Simulation summary

monoclinic MgGeO₂ [No. 12], at 20 GPa
functional: HSE06@PBE
calculated direct gap Eg,dir: 3.896 eV

orthorhombic OsPAs [No. 31]
functional: DFT-PBE
longest Os bond length in the first coordination shell: 2.531 Å

monoclinic Pt₂Ni₂GeSi₃ [No. 6], +1.5% uniaxial strain along [010], other dimensions held
functional: DFT (r2SCAN)
density of states within about 0.2 eV of the Fermi energy: 0.224 states/eV per atom

monoclinic AlGa₃P₄ [No. 8]
functional: r2SCAN+D3(BJ)
remark: doubtful: it includes the strain energy of another functional's geometry
enthalpy of formation: -0.56 eV/atom

rhombohedral NiAg [No. 166], +1% uniaxial strain along [0001]
functional: DFT-PBE
remark: doubtful
density of states within about 0.2 eV of the Fermi energy: 0.998 states/eV per atom

CdI2-type MgI2 [P-3m1], +0.8% biaxial strain in the (0001) plane
functional: rVV10
lowest optical phonon frequency at Γ (imaginary shown as negative): 62.55 cm⁻¹

CoAgAl [I4mm], -1.6% uniaxial strain along [001]
functional: RPBE
remark: doubtful
density of states within about 0.2 eV of the Fermi energy: 0.482 states/eV per atom

CuPt-ordered Ga2PAs [R3m]
functional: WC
lowest optical phonon frequency at Γ (imaginary shown as negative): 65.52 cm⁻¹

kalsilite (KAlSiO4) [P63]
functional: DFT (r2SCAN)
V/N: 14.4 A^3/atom
measured: volume = 14.35 Å³/atom (diffraction)

Li2CdSiTe4 [I-4]
functional: DFT-PBE
elastic constant C13: 21.73 GPa
elastic constant C33: 35.45 GPa
elastic constant C44: 15.54 GPa

α-boron [No. 166], +3% uniaxial strain along [1-100]
functional: DFT-PBEsol
cell parameter a: 4.982 Å
length of lattice vector c: 12.48 Å
volumetric mass density: 2.453 g/cc
mean nearest-neighbour distance: 1.725 Å
minimum first-shell distance around B: 1.670 Å
longest B bond length in the first coordination shell: 2.068 Å
measured: unstrained B (R-3m): a = 4.907, c = 12.566 Å (X-ray diffraction); unstrained B (amorphous): density = 2.35 g/cm³

monoclinic W₃Ru [No. 10], +1.2% shear strain between [010] and [100]
functional: DFT (r2SCAN)
density of states within about 0.2 eV of the Fermi energy: 0.805 states/eV per atom
average Fermi velocity: 4.743 10⁵ m/s
total energy per atom referenced to zero strain: 0.856 meV atom⁻¹
σ_shear: 1.485 GPa

Sn₂SeS, sheet
functional: HSEsol
conduction band minimum below the vacuum level: 3.11 eV

indium antimonide
functional: revPBE
remark: without LO-TO splitting
maximum zone-center phonon frequency (no LO-TO splitting): 162 cm⁻¹
measured: highest zone-centre phonon = 180 cm⁻¹ (zinc blende, Raman spectroscopy)

tetragonal TaOCl₃ [No. 136], at 1.5 GPa
functional: r2SCAN+D3(BJ)
directionally averaged hole effective mass (harmonic mean): 1.488 m0

monoclinic MgZnCl₄ [No. 10]
functional: DFT (LDA)
remark: doubtful: it includes the strain energy of another functional's geometry
enthalpy of formation: -1.68 eV/atom

Sr3CdF8 [Pm-3m], on the lattice of Ca3CdF8
functional: DFT-PBEsol
calculated direct gap Eg,dir: 5.364 eV

tetragonal VNbO₄ [No. 113], spins ferromagnetic
functional: PBE+U
maximum local spin moment: 1.799 Bohr magnetons

sodium chloride, -3% uniaxial strain along [111]
functional: DFT-PBEsol
cell parameter a: 5.575 Å
volumetric mass density: 2.243 g/cc
mean nearest-neighbour distance: 2.788 Å
minimum first-shell distance around Cl: 2.788 Å
longest Cl bond length in the first coordination shell: 2.788 Å
strain averaged over the two transverse directions: 0.953 %
measured: unstrained NaCl (Fm-3m): a = 5.64 Å (298 K), density = 2.18 g/cm³

Li2AgSb [Cmcm]
functional: DFT (LDA)
V/N: 19.0 A^3/atom
measured: Li2AgSb (F-43m): volume = 17.83 Å³/atom (diffraction)

fcc cobalt
functional: DFT-PBE
density of states within about 0.2 eV of the Fermi energy: 1.183 states/eV per atom
average Fermi velocity: 3.718 10⁵ m/s
spin polarization around the Fermi energy: -73.49 %
polycrystalline shear modulus in the Voigt-Reuss-Hill approximation: 102.4 GPa
Hill Young's modulus EH: 264.5 GPa
elastic constant C11: 292.4 GPa
measured: Young's modulus = 199.7 GPa (β (fcc), 298 K), C11 = 225 GPa (298 K); Co (P63/mmc): shear modulus = 76.532 GPa

trigonal Al₂B₂N₃Sb [No. 156]
functional: DFT-PBEsol
V/N: 11.1 A^3/atom

SnGeSe₂, sheet, +3.6% biaxial strain in its plane
functional: rev-vdW-DF2
remark: doubtful
longest Sn bond length in the first coordination shell: 2.813 Å

hexagonal In₃CuS₃Te₂ [No. 189]
functional: DFT (LDA)
calculated energy band gap: 0.00 eV